Computed values

NaLa(CO3)2 [Pmc21] by HSE -> heat of formation -2.24 eV/atom
Ba3W2O9 [#167] by HSE -> computed energy gap 5.02 eV
ordered Hf1.5Ti0.5N [#12] by r²SCAN -> rigidity modulus 106 GPa, Young's modulus of elasticity 266 GPa
TbCuO2 [R-3m] by r²SCAN (remark: 4f moments left out) -> magnetic moment 0.00 Bohr magnetons per atom
ZnSc2Se4 [#227] by r²SCAN -> computed energy gap 0.52 eV; vs observed: band gap = 1.35 eV (powder, diffuse reflectance)
CaSn4Te5 [I4/mmm] by r²SCAN+rVV10 -> computed energy gap 0.37 eV
Ag2MgSiS4 [#121] by r²SCANh -> magnetic moment 0.00 Bohr magnetons per atom
Mg5VRh6 [#65] by r²SCAN -> density ρ 7.56 g/cm3, E_hull (compound itself excluded from the hull) -19 meV atom⁻¹, cohesive energy E_c 4.36 eV/atom, density of states at the Fermi level 0.47 per eV per atom
SrCu2GeS4 [I-42m] by r²SCAN+rVV10 -> cell volume per atom 20.0 Å^3/atom; vs observed: SrCu2GeS4 (P32): volume = 20.81 Å³/atom (diffraction)
AuGeTe [#31] by r²SCAN+rVV10 -> magnetic moment 0.00 Bohr magnetons per atom
CaSb2Te4 [#166] by HSE -> computed energy gap 1.05 eV
(20-1)-oriented Cs2Sb4O11 surface [#12] by r²SCAN -> surface energy σ 0.71 J m-2
YCuTe2 [P2/m] by r²SCAN+rVV10 -> heat of formation -1.05 eV/atom
(100)-oriented ordered Mg0.5Zn0.5Se surface [#31] by r²SCAN+rVV10 -> surface energy σ 0.58 J m-2
ordered Ga0.25Al0.75As [#215] by HSE -> cell volume per atom 22.9 Å^3/atom
BaNiO2 [#63] by r²SCAN+U -> rigidity modulus 31 GPa, Young's modulus of elasticity 83 GPa